DFT results

ZnMoN2 in P63/mmc by PBEsol => lowest optical phonon at the zone centre (negative if imaginary) 67.06 cm⁻¹, mean electronic relative permittivity 14.16, long-wavelength refractive index (mean over directions) 3.763
KLiTe in Pnma by HSE06 => computed smallest direct gap 3.333 eV
Hf₂AgNi₃Al₂ in P-4m2 by PET-OMat-S (machine-learned potential) => volume 15.0 Å³/atom
TlNaCdSnS₄ in I-4 by LDA (remark: doubtful: it relaxed to a cell whose proportions differ from the given one's by over 8%) => mean electron effective mass 0.46 m_e
Sr₂Al₂O₅ in C2/m by HSE06 => computed smallest direct gap 5.694 eV
Heusler FeCo₂Sn by PBEsol+SOC => net magnetic moment 1.40 μB/atom; vs expt.: FeCo2Sn (Fm-3m): saturation moment per atom 1.295 μB (film, 5 K, magnetometry)
NdCuSi in P6₃/mmc by PBEsol+U => volume 19.6 Å³/atom; vs expt.: volume 20.01 Å³/atom (diffraction)
Ti₃CuN in P6₃/mmc by r2SCAN => volume 13.3 Å³/atom
MoSeTe in Pm by r2SCAN+D3(BJ) => formation energy -0.51 eV/atom
Cu₂AuIn₂ in P3m1 by PBEsol => volume 17.5 Å³/atom
In₂GaAlP₄ in Cm, biaxially strained by -1.2% in the (100) plane by HSE06 => computed band gap 1.95 eV; vs expt.: unstrained Al0.25Ga0.25In0.5P (alloy, F-43m): band gap 2.25 eV (disordered alloy, at direct-indirect crossover composition)
ZnAgVO₄ in I-4 by PBEsol (remark: doubtful) => hole mass (harmonic mean over directions) 1.841 m_e
TiMo₂SiC₄ in P3m1 by PBEsol => density of states within about 0.2 eV of the Fermi level 0.541 states/eV per atom
TaRh2In in Fm-3m by PBEsol => density of states within about 0.2 eV of the Fermi level 1.065 states/eV per atom, mean Fermi velocity 2.361 10⁵ m/s
Hf₃ZrPd₂ in P4mm by PBEsol => volume 19.0 Å³/atom
RbInBr₆ in P1 by HSE06 => elastic Debye temperature 59.66 K
W₈SiGe₃ in P422 by r2SCAN (remark: without LO-TO splitting) => highest zone-center phonon frequency 441 cm-1
BaPtBiO₆ in P312 by MACE-MPA-0 (machine-learned potential) => elastic constant C44 25.05 GPa, Poisson's ratio (Hill average) 0.336, longitudinal speed of sound in a polycrystal 3.996 km/s, transverse speed of sound in a polycrystal 1.988 km/s, elastic Debye temperature 256.9 K
Cd2ICl3 in Cm by r2SCAN+rVV10 => volume 28.1 Å³/atom
SrScPd₂Al in I-4m2 by PBEsol => formation energy -0.70 eV/atom
NbO₂ (niobium dioxide) in Pa-3 by rVV10 => density of states within about 0.4 eV of the Fermi level 0.906 states/eV per atom
Na₂PdS₂ in Immm by PBEsol+DMFT => largest lasting moment of a d shell in the paramagnet 0.000 μB, largest instantaneous moment of a d shell 0.788 μB
CsMg2Cd2P3 in P4mm by AK13 => mean electronic relative permittivity 6.093, long-wavelength refractive index (mean over directions) 2.469
Hf₂SnS₄Se₂ in Cm by DD-r2SCANH+SOC => computed band gap 1.12 eV